Computed values

Within DFT-HSE06, Ca2SbBr (space group R-3m) is found to have a calculated band gap of 1.54 eV.

BaAg2SiS2Te2 (space group C2) was studied in DFT-PBEsol, where its electron effective mass equals 0.46 m_e.

Within r2SCAN+D4, Li2O (space group Fm-3m) (+4.5% uniaxial strain along [001]) is found to have a volume of 8.2 Å³/atom. Measurements on unstrained Li2O (Fm-3m) find a volume of 8.19 Å³/atom (diffraction).

Within PET-OMAD-S (machine-learned potential), Mg3Sr3As4P2 (space group P-62m) (remark: doubtful: the cell is unstable against strain in DFT) is found to have an elastic constant C11 of 89.04 GPa, an elastic constant C12 of 32.78 GPa, an elastic constant C13 of 30.18 GPa, an elastic constant C33 of 100.4 GPa and an elastic constant C44 of -48.28 GPa.

RbBrF2 (space group P63/mmc) was studied in SevenNet-0 (machine-learned potential), where its volume equals 28.1 Å³/atom.

Within DFT-PBEsol, γ-silicon nitride (under uniaxial strain of +1.6% in the [001] direction) is found to have a lowest optical phonon at the zone centre (negative if imaginary) of 302.4 cm⁻¹, a mean lattice thermal conductivity at 300 K of 107.8 W/(m K), a lattice thermal conductivity across the c axis at 300 K of 109.6 W/(m K), a lattice thermal conductivity along the c axis at 300 K of 104.2 W/(m K) and a mean lattice thermal conductivity at 300 K with a single isotope of each element of 110.8 W/(m K). In experiments on unstrained Si3N4 (P63/m), the thermal conductivity is 69 W/(m K) (in the basal plane, 300 K). In experiments on unstrained Si3N4 (phase not stated), the thermal conductivity is 29 W/(m K) (ceramic, 298 K, hot-pressed). In experiments on unstrained Si3N4 (β, P63/m), the thermal conductivity is 180 W/(m K) (along c, individual grain in sintered ceramic, thermoreflectance microscopy).

Within HSE06+D3, BiSeBr (space group P63mc) is found to have a calculated smallest direct gap of 2.037 eV. When BiSeBr (Pnma) is measured, the smallest direct gap is 1.54 eV (film, room-temperature photoluminescence peak).

NaGaGe (space group P63/mmc) was studied in rSCAN, where its electron effective mass equals 0.39 m_e.

Within DFT-r2SCAN, Ti4IrCu3 (space group P4mm) is found to have a lowest optical phonon at the zone centre (negative if imaginary) of 55.39 cm⁻¹.

SrIrZn2 (space group R3m) (-4.5% (0001) biaxial strain) was studied in SG4, where its volume equals 20.4 Å³/atom.

Zr6AgGa (space group Pm-3) was studied in WC, where its density of states within about 0.2 eV of the Fermi level equals 0.957 states/eV per atom.

Within DFT-HSE06, Ir4Tl4AlB (space group C2/m) is found to have a volume of 17.5 Å³/atom.